DFT results

Calculations on SnMgN2 (space group P3m1) with PBE (remark: doubtful) yield a C44 of 48.85 GPa, a Voigt-Reuss-Hill Poisson ratio ν_VRH of 0.286, a polycrystalline P-wave velocity of 6.212 km s⁻¹, an aggregate shear-wave velocity VS of 3.401 km s⁻¹ and an elastic Debye temperature θD of 463.6 K.

Calculations on TaWCo6 (space group P4/mmm) with SevenNet-0 (machine-learned potential) yield a C44 of 98.92 GPa.

With PET-OMat-S (machine-learned potential), we obtain for Li4PCl (space group R-3m) a C44 of 9.60 GPa.

With SevenNet-l3i5 (machine-learned potential), we obtain for PbSnSr2O6 (space group P4/mmm) a C44 of 29.50 GPa.

With PET-OMat-S+D3(BJ) (machine-learned potential), we obtain for Al3PAs2 (space group P63mc) a C44 of 34.41 GPa, a Voigt-Reuss-Hill Poisson ratio ν_VRH of 0.274, an empirically estimated Vickers hardness of 6.258 GPa, a polycrystalline P-wave velocity of 6.338 km s⁻¹, an aggregate shear-wave velocity VS of 3.539 km s⁻¹ and an elastic Debye temperature θD of 419.3 K.

With MACE-MPA-0 (machine-learned potential), we obtain for wurtzite GaAs (space group P6_3mc) a C44 of 25.80 GPa, a Voigt-Reuss-Hill Poisson ratio ν_VRH of 0.292, an empirically estimated Vickers hardness of 4.795 GPa, a polycrystalline P-wave velocity of 4.620 km s⁻¹, an aggregate shear-wave velocity VS of 2.503 km s⁻¹ and an elastic Debye temperature θD of 289.5 K. Measurements on GaAs (F-43m) find a Poisson's ratio of 0.244 (isotropic average of measured elastic constants), a longitudinal speed of sound of 5.15 km/s (acoustic velocity for backward Brillouin scattering), a transverse speed of sound of 3.35 km/s (300 K) and a Debye temperature of 344 K (0 K). Measurements on GaAs (phase not stated) find a Knoop hardness of 7.35 GPa (single crystal, 25 g indentation load).

With MACE-MPA-0 (machine-learned potential), we obtain for Nb3CN2 (space group R32) a C44 of 74.91 GPa.

Calculations on Sc2CS (space group R3m) with PET-MAD-S 1.6 (machine-learned potential) yield a C44 of 9.88 GPa, a Voigt-Reuss-Hill Poisson ratio ν_VRH of 0.388, a polycrystalline P-wave velocity of 6.138 km s⁻¹, an aggregate shear-wave velocity VS of 2.631 km s⁻¹ and an elastic Debye temperature θD of 325.9 K.

With PET-OMat-S (machine-learned potential), we obtain for Mn2CaS3 (space group P-3m1) a C44 of 36.87 GPa, a Voigt-Reuss-Hill Poisson ratio ν_VRH of 0.259, a polycrystalline P-wave velocity of 5.705 km s⁻¹, an aggregate shear-wave velocity VS of 3.253 km s⁻¹ and an elastic Debye temperature θD of 401.1 K.

Calculations on Pb2Mg3As2O2 (space group I4/mmm) with WC yield a C44 of 40.40 GPa.

With PBE, we obtain for LaZn (space group Pm-3m) (on the lattice of YZn) a C44 of 52.14 GPa, a Drude ħω_p (rms average over x, y and z) of 5.682 eV, a directionally averaged resistivity–mean free path product of 9.387 10⁻¹⁶ Ω m², a Voigt-Reuss-Hill Poisson ratio ν_VRH of 0.338, a polycrystalline P-wave velocity of 4.051 km s⁻¹ and an aggregate shear-wave velocity VS of 2.005 km s⁻¹.

Calculations on ThZn2 (space group P6/mmm) with PET-OMat-S (machine-learned potential) yield a C44 of 37.79 GPa, a Voigt-Reuss-Hill Poisson ratio ν_VRH of 0.287, a polycrystalline P-wave velocity of 3.603 km s⁻¹, an aggregate shear-wave velocity VS of 1.969 km s⁻¹ and an elastic Debye temperature θD of 234.5 K.

Calculations on Al3AsSb2 (space group I-4m2) with PET-OMAD-S (machine-learned potential) yield a C44 of 38.94 GPa, a Voigt-Reuss-Hill Poisson ratio ν_VRH of 0.267, an empirically estimated Vickers hardness of 4.523 GPa, a polycrystalline P-wave velocity of 4.795 km s⁻¹, an aggregate shear-wave velocity VS of 2.702 km s⁻¹ and an elastic Debye temperature θD of 298.5 K.

Calculations on ordered MgSi0.5Ge0.5O3 (space group R3) with MACE-MPA-0 (machine-learned potential) yield a C44 of 101.5 GPa, a Voigt-Reuss-Hill Poisson ratio ν_VRH of 0.257, a polycrystalline P-wave velocity of 8.593 km s⁻¹, an aggregate shear-wave velocity VS of 4.912 km s⁻¹ and an elastic Debye temperature θD of 768.5 K.

Calculations on InYN2 (space group P4/mmm) (on the lattice of YScN2) with PET-MAD-S 1.6 (machine-learned potential) yield a C44 of 109.0 GPa.

With MACE-MPA-0 (machine-learned potential), we obtain for Ru6GeSi2 (space group P-62m) a C44 of 122.7 GPa, a Voigt-Reuss-Hill Poisson ratio ν_VRH of 0.346, a polycrystalline P-wave velocity of 6.152 km s⁻¹, an aggregate shear-wave velocity VS of 2.987 km s⁻¹ and an elastic Debye temperature θD of 415.4 K.

Calculations on WGeSi (space group I4mm) with PET-OMat-S (machine-learned potential) yield a C44 of 142.2 GPa.

Calculations on Al3P2Sb (space group P3m1) with PET-OMAD-S (machine-learned potential) yield a C44 of 32.34 GPa, a Voigt-Reuss-Hill Poisson ratio ν_VRH of 0.290, an empirically estimated Vickers hardness of 5.116 GPa, a polycrystalline P-wave velocity of 6.000 km s⁻¹, an aggregate shear-wave velocity VS of 3.263 km s⁻¹ and an elastic Debye temperature θD of 381.0 K.

With MACE-MPA-0 (machine-learned potential), we obtain for Y2PTe2Se (space group P-3m1) a C44 of 38.62 GPa, a Voigt-Reuss-Hill Poisson ratio ν_VRH of 0.315, a polycrystalline P-wave velocity of 4.125 km s⁻¹, an aggregate shear-wave velocity VS of 2.143 km s⁻¹ and an elastic Debye temperature θD of 241.8 K.

With PET-OMat-S (machine-learned potential), we obtain for FeBC (space group P6_3mc) a C44 of 52.10 GPa, a Voigt-Reuss-Hill Poisson ratio ν_VRH of 0.203, a polycrystalline P-wave velocity of 7.372 km s⁻¹, an aggregate shear-wave velocity VS of 4.499 km s⁻¹ and an elastic Debye temperature θD of 746.5 K.

With SevenNet-0 (machine-learned potential), we obtain for HfZrNb2O8 (space group P-4m2) a C44 of 14.89 GPa.

With SevenNet-0 (machine-learned potential), we obtain for Al2YScAs4 (space group I4/mmm) a C44 of 12.23 GPa, a Voigt-Reuss-Hill Poisson ratio ν_VRH of 0.352, a polycrystalline P-wave velocity of 5.015 km s⁻¹, an aggregate shear-wave velocity VS of 2.396 km s⁻¹ and an elastic Debye temperature θD of 289.0 K.

With PBEsol, we obtain for rock-salt YS a C44 of 25.45 GPa, a Voigt-Reuss-Hill Poisson ratio ν_VRH of 0.293, a polycrystalline P-wave velocity of 5.895 km s⁻¹, an aggregate shear-wave velocity VS of 3.188 km s⁻¹ and an elastic Debye temperature θD of 388.6 K. Experimentally, it has a C44 of 30 GPa, a Poisson's ratio of 0.284 (single crystal, isotropic average of ultrasonic single-crystal elastic constants), a longitudinal speed of sound of 5.79 km/s (from the elastic constants, on a single crystal), a transverse speed of sound of 3181 m/s (NaCl type, polycrystal) and a Debye temperature of 358 K (single crystal, calorimetric, low-temperature specific heat).

With SevenNet-0 (machine-learned potential), we obtain for MoTiC (space group P3m1) a C44 of 82.37 GPa, a Voigt-Reuss-Hill Poisson ratio ν_VRH of 0.304, a polycrystalline P-wave velocity of 6.943 km s⁻¹, an aggregate shear-wave velocity VS of 3.682 km s⁻¹ and an elastic Debye temperature θD of 523.3 K.